{"compound": "MgCd₂Se₃", "space_group": "#36", "method": "r2SCAN+rVV10", "V/N [Å^3/atom]": 27.6}
{"compound": "MgZn₃O₄", "space_group": "#8", "method": "DFT-HSE06", "V/N [Å^3/atom]": 11.9}
{"compound": "PbO₂", "space_group": "#186", "measured": "PbO2 (P42/mnm): volume 13.88 Å³/atom (diffraction)", "method": "r2SCAN+rVV10", "V/N [Å^3/atom]": 14.0}
{"compound": "orthorhombic Cu₄SnS₄", "measured": "Cu4SnS4 (P21/c): volume 18.66 Å³/atom (170 K, diffraction)", "method": "DFT-r2SCAN", "V/N [Å^3/atom]": 18.3}
{"compound": "NaSiB₆", "space_group": "#64", "method": "r2SCAN+rVV10", "V/N [Å^3/atom]": 9.3}
{"compound": "Pt₃GaSi₄", "space_group": "#194", "method": "DFT-r2SCAN", "V/N [Å^3/atom]": 16.2}
{"compound": "MgInF₃", "space_group": "#221", "method": "DFT-r2SCAN", "V/N [Å^3/atom]": 13.5}
{"compound": "orthorhombic Ca₂Sn", "method": "r2SCAN+rVV10", "V/N [Å^3/atom]": 31.3}
{"compound": "Li₂ThGe₂", "space_group": "#129", "method": "DFT-r2SCAN", "V/N [Å^3/atom]": 18.8}
{"compound": "Ga2ZrSe2S2", "space_group": "P3m1", "method": "DFT-HSE06", "V/N [Å^3/atom]": 27.0}
{"compound": "Co2H", "space_group": "Pbcn", "method": "DFT-r2SCAN", "V/N [Å^3/atom]": 7.7}
{"compound": "Zn₁₃InAsS₁₃", "space_group": "#146", "method": "r2SCANh", "V/N [Å^3/atom]": 20.2}
{"compound": "Ag₈PbMg₁₆HgGa₆S₃₂", "space_group": "#111", "method": "r2SCANh", "V/N [Å^3/atom]": 22.5}
{"compound": "CaAu₃Si", "space_group": "#129", "method": "DFT-r2SCAN", "V/N [Å^3/atom]": 20.4}
{"compound": "Ba₃CaAs₂F₂", "space_group": "#2", "method": "HSE06+D3", "V/N [Å^3/atom]": 26.6}
{"compound": "HfAl₂", "space_group": "#141", "method": "DFT-r2SCAN", "V/N [Å^3/atom]": 17.4}
{"compound": "Pb16PdZr3Ti12O48", "space_group": "I4mm", "method": "r2SCANh", "V/N [Å^3/atom]": 13.1}
{"compound": "KZr₂Ir₂Pt₂AlAs₂", "space_group": "#160", "method": "DFT-r2SCAN", "V/N [Å^3/atom]": 20.5}
{"compound": "tetragonal SrTiO3", "space_group": "I4/mcm", "measured": "volume 11.84 Å³/atom (diffraction)", "method": "HSEsol", "V/N [Å^3/atom]": 11.5}
{"compound": "AlO(OH)", "space_group": "#87", "measured": "AlO(OH) (Pnma): volume 7.38 Å³/atom (diffraction)", "method": "DFT-r2SCAN", "V/N [Å^3/atom]": 8.8}
{"compound": "Fe₂Co₃Ga", "space_group": "#164", "method": "DFT-r2SCAN", "V/N [Å^3/atom]": 11.4}
{"compound": "SnSi23O48", "space_group": "C2/m", "method": "r2SCAN0", "V/N [Å^3/atom]": 7.8}
{"compound": "Mn4GaAlC2", "space_group": "P-6m2", "method": "DFT-r2SCAN", "V/N [Å^3/atom]": 11.3}
{"compound": "Mn₂FeCo₃Si₂", "space_group": "#160", "method": "DFT-r2SCAN", "V/N [Å^3/atom]": 11.0}
{"compound": "Cs₄Li₃SiSbAs₂Te", "space_group": "#10", "system": "spin polarization neglected", "method": "r2SCAN+rVV10", "V/N [Å^3/atom]": 32.7}
{"compound": "LuCuMg₂W₄O₁₆", "space_group": "#13", "method": "DFT-HSE06", "V/N [Å^3/atom]": 11.6}
{"compound": "Li₂CuAl", "space_group": "#216", "method": "DFT-r2SCAN", "V/N [Å^3/atom]": 13.6}
{"compound": "Cs3YRu4Si2P2", "space_group": "P4/nmm", "method": "r2SCAN+rVV10", "V/N [Å^3/atom]": 33.7}
{"compound": "Pa₃Si", "space_group": "#194", "method": "DFT-r2SCAN", "V/N [Å^3/atom]": 21.8}
{"compound": "FeCoAlB", "space_group": "#216", "method": "DFT-r2SCAN", "V/N [Å^3/atom]": 9.3}
{"compound": "NiPt", "space_group": "#6", "method": "DFT-r2SCAN", "V/N [Å^3/atom]": 13.3}
{"compound": "BaGa₂Se₄", "space_group": "#66", "method": "DFT-HSE06", "V/N [Å^3/atom]": 29.6}